LaRhAs [I4₁md], -0.75% (001) biaxial strain / HSE06 hybrid DFT / lowest optical phonon at the zone centre (negative if imaginary): 68.55 cm⁻¹
YCuP₂ [I4̄m2] / PET-OMat-S (machine-learned potential) / lowest optical phonon at the zone centre (negative if imaginary): 70.89 cm⁻¹
TlSbF4 [C2], -2% biaxial strain in the (001) plane / HSE06 hybrid DFT / lattice constant a: 7.710 Å / lattice constant b: 5.142 Å / lattice constant c: 6.663 Å / density: 5.231 g/cm³ / mean distance to the nearest neighbour: 2.114 Å / shortest distance from F to its first shell of neighbours: 1.945 Å
NaLiMg₂B₂N₄ [C222] / r2SCAN meta-GGA / hole mass (harmonic mean over directions): 1.317 m_e / highest zone-centre vibration of the computed cell: 1735 cm⁻¹ / energy of mixing from LiMgBN2 and NaMgBN2 in the I-4m2 structure: -2.695 meV/atom
Co₂AuCu [P4/mmm] / PET-OMat-S (machine-learned potential) / volume: 13.0 Å³/atom
Ge2SnTe3S [Cm] / PET-OMAD-S (machine-learned potential) / formation energy: -0.13 eV/atom
LuInV₂O₈ [I4̄] / HSE06 hybrid DFT (remark: without LO-TO splitting) / highest zone-center phonon: 867 cm-1
Co2Fe [C2/c] / DFT (PBEsol) (remark: without LO-TO splitting) / highest zone-center phonon: 309 cm-1
Ba₂HfTaO₆ [P4/mmm] / HSE06 hybrid DFT / calculated band gap: 0.00 eV
Cu₂Al₃ [P3̄m1], [112̄0], [0001] shear strain component = +3.6% / HSE06 hybrid DFT (remark: without LO-TO splitting) / highest zone-center phonon: 348 cm-1
Ta₃Nb₃CN₂ [P3m1] / DFT (PBEsol) (remark: without LO-TO splitting) / highest zone-center phonon: 653 cm-1
Ti₂C (dititanium carbide) [Cmcm] / DFT-LDA / formation energy: -0.65 eV/atom
YAlCO [P63mc] / r2SCAN meta-GGA / formation energy: -1.88 eV/atom
GaBiS₂ [P2/c] / DFT (PBEsol) / volume: 22.2 Å³/atom
Sr6Ir3ZnCd2 [Cm] / r2SCAN meta-GGA / formation energy: -0.25 eV/atom
CuGaCl₄ [I4̄], -2% (001) biaxial strain / DFT (PBEsol) / static dielectric constant: 5.1
SrRu₂O₆ [P3̄1m], -4.5% (0001) biaxial strain / PET-MAD-S 1.6+D3(BJ) (machine-learned potential) / volume: 13.0 Å³/atom
Ba₂LiO₂Br [R3̄m], fixed Sr₂LiO₂Br cell / HSE06 hybrid DFT / calculated band gap: 4.55 eV
Y₂Rh [Fm3̄m] / RPA@r2SCAN (remark: doubtful: it includes the strain energy of another functional's geometry) / formation energy: -0.51 eV/atom
MoBiAs [Cmc2₁] / DFT (PBEsol) / density of states within about 0.2 eV of the Fermi level: 0.599 states/eV per atom
L12 Ni₃Fe [Pm3̄m], uniaxial ε_[110] = -3%, ε⊥ = 0 / DFT-LDA / density of states within about 0.2 eV of the Fermi level: 0.845 states/eV per atom / mean Fermi velocity: 2.601 10⁵ m/s / spin polarisation near the Fermi level: -63.10 % / largest spin moment on one atom: 2.673 μB / energy relative to the unstrained cell: 13.87 meV/atom / uniaxial stress, positive in tension: -14.92 GPa [expt.: unstrained Ni3Fe (Pm-3m): ordered moment 2.75 μB (for Fe, neutron diffraction)]
MgCdZn4Te6 [P3m1] / DFT (PBEsol) / formation energy: -0.45 eV/atom
GeSn9 [R3m] / SevenNet-l3i5 (machine-learned potential) (remark: without LO-TO splitting) / highest zone-center phonon: 194 cm-1
TaTe₄ (tantalum tetratelluride) [P4/mcc], [110], [001] shear strain component = +2.25% / DFT (PBEsol) / calculated band gap: 0.00 eV [expt.: unstrained TaTe4 (P4/mcc): band gap 0 eV (metallic, no gap)]
Zr4Te3S [Pm] / MACE-MPA-0 (machine-learned potential) / shear modulus (Hill average): 43.39 GPa / Young's modulus (Hill average): 112.8 GPa / highest zone-centre vibration of the computed cell: 248.4 cm⁻¹ / Poisson's ratio (Hill average): 0.300 / longitudinal speed of sound in a polycrystal: 4.659 km/s / transverse speed of sound in a polycrystal: 2.491 km/s
CsLi2Sb [Pmmn] / DFT (PBEsol) (remark: doubtful) / static dielectric constant: 11.7
La₄Pd₂Zn₃Ag₃ [Fmm2] / DFT (PBEsol) (remark: without LO-TO splitting) / highest zone-center phonon: 187 cm-1
Ta₂CN [P3̄m1] / DFT (PBEsol) / volume: 11.1 Å³/atom
ordered Cd₀.₈Zn₀.₂S [I4̄m2] / r2SCAN+rVV10 / volume: 23.8 Å³/atom
InAlB₂P₄ [Pmm2], at a pressure of 2.5 GPa / HSE06 hybrid DFT / longest distance from B to its first shell of neighbours: 2.066 Å / change in volume: -2.143 %
Gd₃ScO [Pm3̄m], at a pressure of 6 GPa / DFT (PBEsol) (remark: not the ground state) / magnetic moment: 4.28 μB/atom
MnPt (platinum manganese) [Pmma] / PBEsol+DMFT / largest lasting moment of a d shell in the paramagnet: 3.927 μB / largest instantaneous moment of a d shell: 4.032 μB